{"compound": "Ga₂CO", "space_group": "P3m1", "method": "PBE", "cell parameter a [angstrom]": 3.338, "c-axis lattice parameter [angstrom]": 5.318, "crystal density [g/cm³]": 5.420, "mean distance to the closest neighbouring atom [angstrom]": 1.990, "shortest center-to-vertex distance in the Ga coordination polyhedron [angstrom]": 1.956, "maximum first-shell Ga–neighbour separation r_max [angstrom]": 2.158}
{"compound": "Y₂SiGeO₇", "space_group": "Cm", "system": "ε_[010] = -1%, uniaxial", "method": "GLLB-SC", "remark": "doubtful", "directionally averaged hole effective mass (harmonic mean) [m0]": 3.311}
{"compound": "2H-Ag", "system": "ε_[0001] = +0.5%, uniaxial", "method": "LDA", "D(E) averaged from about 0.2 eV below to about 0.2 eV above E_F [states/eV per atom]": 0.285, "strain energy E_s [meV/atom]": 0.159, "stress along the uniaxial loading direction (positive for tension) [GPa]": 0.740}
{"compound": "In3AlB2N6", "space_group": "Cm", "method": "PET-MAD-S 1.6 (machine-learned potential)", "mean atomic volume [A^3/atom]": 11.1}
{"compound": "PbSi₄C₄Sn", "space_group": "P3m1", "system": "(0001) biaxial strain, ε = +0.8%", "method": "rev-vdW-DF2", "cell parameter a [angstrom]": 3.225, "c-axis lattice parameter [angstrom]": 16.82, "crystal density [g/cm³]": 5.329, "mean distance to the closest neighbouring atom [angstrom]": 2.005, "shortest center-to-vertex distance in the Sn coordination polyhedron [angstrom]": 2.090, "maximum first-shell Sn–neighbour separation r_max [angstrom]": 2.217}
{"compound": "GaAl₂P₃ (gallium aluminum phosphide)", "space_group": "P3m1", "method": "r2SCAN", "electron band mass [m0]": 0.34}
{"compound": "In₂AlN₃ (indium aluminum nitride)", "space_group": "Cmc2₁", "method": "PBEsol", "cell parameter a [angstrom]": 10.18, "lattice parameter b [angstrom]": 5.861, "c-axis lattice parameter [angstrom]": 5.447, "crystal density [g/cm³]": 6.103, "mean distance to the closest neighbouring atom [angstrom]": 1.983, "shortest center-to-vertex distance in the In coordination polyhedron [angstrom]": 2.151}
{"compound": "PbGeO₂", "space_group": "Cm", "method": "LDA", "mean atomic volume [A^3/atom]": 16.1}
{"compound": "MgIn₂HfO₆ (magnesium indium hafnium oxide)", "space_group": "P3̄m1", "system": "ε_[112̄0] = +1.5%, uniaxial", "method": "r2SCAN", "cell parameter a [angstrom]": 3.480, "c-axis lattice parameter [angstrom]": 12.01, "crystal density [g/cm³]": 6.895, "mean distance to the closest neighbouring atom [angstrom]": 2.084, "shortest center-to-vertex distance in the Mg coordination polyhedron [angstrom]": 2.216, "maximum first-shell Mg–neighbour separation r_max [angstrom]": 2.265}
{"compound": "HfNb₃O₈ (hafnium niobium oxide)", "space_group": "R3̄m", "method": "PBE", "D(E) averaged from about 0.4 eV below to about 0.4 eV above E_F [states/eV per atom]": 0.564}
{"compound": "LiGaTaP₃ (lithium gallium tantalum phosphide)", "space_group": "Ama2", "method": "PET-MAD-S 1.6 (machine-learned potential)", "E_form [eV/atom]": -0.35}
{"compound": "PbSiGe₂", "space_group": "P4̄m2", "system": "ε_[110] = +0.5%, uniaxial", "method": "AM05", "remark": "doubtful", "D(E) averaged from about 0.2 eV below to about 0.2 eV above E_F [states/eV per atom]": 0.095}
{"compound": "InGaAlSb₃ (indium gallium aluminum antimonide)", "space_group": "P3m1", "system": "ε_[112̄0] = +1.2%, uniaxial", "method": "MACE-MPA-0 (machine-learned potential)", "remark": "without LO-TO splitting", "highest optical phonon frequency at Γ [cm-1]": 285}
{"compound": "Sn₂GeTe₃", "space_group": "P3̄m1", "method": "PBE", "mean atomic volume [A^3/atom]": 30.9}
{"compound": "LaRhAs (lanthanum rhodium arsenide)", "space_group": "I4₁md", "system": "ε = +3% along [110], all other strain components zero", "method": "PBEsol", "D(E) averaged from about 0.2 eV below to about 0.2 eV above E_F [states/eV per atom]": 0.565, "strain energy E_s [meV/atom]": 8.482, "stress along the uniaxial loading direction (positive for tension) [GPa]": 4.208}
{"compound": "In₃AsSb₂", "space_group": "Imm2", "system": "(001) biaxial strain, ε = +0.75%", "method": "PBEsol", "cell parameter a [angstrom]": 4.547, "lattice parameter b [angstrom]": 13.63, "c-axis lattice parameter [angstrom]": 6.306, "crystal density [g/cm³]": 5.632, "mean distance to the closest neighbouring atom [angstrom]": 2.707, "shortest center-to-vertex distance in the In coordination polyhedron [angstrom]": 2.645}
{"compound": "Pd₄GeSi", "space_group": "P6̄m2", "system": "at p = 1.5 GPa", "method": "PBE", "volume change [%]": -0.944}
{"compound": "WTeO6", "space_group": "P4/mbm", "method": "PET-MAD-S 1.6 (machine-learned potential)", "mean atomic volume [A^3/atom]": 13.0}
{"compound": "Cu3Ag3Sn2", "space_group": "Pmm2", "system": "+2% biaxial strain in the (001) plane", "method": "PBEsol", "maximum first-shell Ag–neighbour separation r_max [angstrom]": 3.045, "strain along the (001) plane normal [%]": -2.431}
{"compound": "MnFeCo3Ni3", "space_group": "P-4m2", "system": "+1% biaxial strain in the (001) plane", "method": "PBE", "D(E) averaged from about 0.2 eV below to about 0.2 eV above E_F [states/eV per atom]": 1.084, "spin polarisation of the electronic states near the Fermi level [%]": -24.01, "max. atomic spin moment m_s [Bohr magnetons]": 2.927, "strain energy E_s [meV/atom]": 1.288, "avg. in-plane stress (+ = tension) [GPa]": 1.767}
{"compound": "double perovskite MgLa₂TiO₆", "system": "at p = 3 GPa", "method": "PBE", "mean atomic volume [A^3/atom]": 12.3, "experimental value": "MgLa2TiO6 (P21/c) at ambient pressure: volume = 12.10 Å³/atom (diffraction)"}
{"compound": "NaPtCoF₆ (sodium platinum cobalt fluoride)", "space_group": "P4₂nm", "method": "PBE+U", "cell parameter a [angstrom]": 4.891, "c-axis lattice parameter [angstrom]": 10.10}
{"compound": "CuAu-type CuInTe₂", "system": "at p = 2 GPa", "method": "PBEsol", "Hill-averaged shear modulus G_H [GPa]": 20.05, "isotropic Young's modulus in the Voigt–Reuss–Hill (VRH) scheme [GPa]": 54.17, "C11 [GPa]": 93.27, "C12 [GPa]": 35.33, "C13 [GPa]": 52.43, "C33 [GPa]": 78.48, "experimental value": "CuInTe2 (chalcopyrite, I-42d) at ambient pressure: Young's modulus = 64 GPa (ultrasound)"}
{"compound": "Na₂AuInP₂ (sodium gold indium phosphide)", "space_group": "P4̄m2", "method": "PBE", "mean atomic volume [A^3/atom]": 21.6}